Simulation summary

Mn3LiO3F (Amm2) was studied in r2SCAN+U, where its magnetic moment equals 0.00 μB/atom.

NaIO4 (P2_1/c) was studied in HSE06, where its magnetic moment equals 0.00 μB/atom.

Nb2LiTe4 (P-3m1) was studied in r2SCAN+D4, where its formation energy equals -0.66 eV/atom.

TaN (I4_1md) (no spin) was studied in r2SCAN, where its calculated band gap equals 0.75 eV. Measurements on TaN (ε, hexagonal, P-62m) find a band gap of 0 eV (a metal, no gap).

Ti4Sr3F18 (P-1) was studied in r2SCAN (remark: the magnetic order is undecided), where its maximum local magnetic moment equals 0.71 μB and its saturation magnetization equals 0.13 T.

CrNdGe3 (P6_3/mmc) was studied in PBE, where its formation energy equals -0.38 eV/atom.

OsKO3 (R-3) was studied in r2SCAN, where its formation energy equals -1.34 eV/atom.

Within r2SCAN+rVV10, Cs3ScCl6 (P21/c) is found to have a volume of 35.2 Å³ per atom. Experiment gives Cs3ScCl6 (Fm-3m) a volume of 34.44 Å³/atom (293 K, diffraction).

Al2PdSr (Cmcm) was studied in r2SCAN, where its magnetic moment equals 0.00 μB/atom.

Within PBE, orthorhombic BaI2 (Pnma) is found to have a magnetic moment of 0.00 μB/atom.

CuYOSe (P4/nmm) was studied in r2SCAN+rVV10, where its calculated band gap equals 1.80 eV. Experiment gives it an optical gap of 2.58 eV (polycrystal, bulk).

NaHSe (Ama2) was studied in r2SCAN, where its volume equals 22.0 Å³ per atom.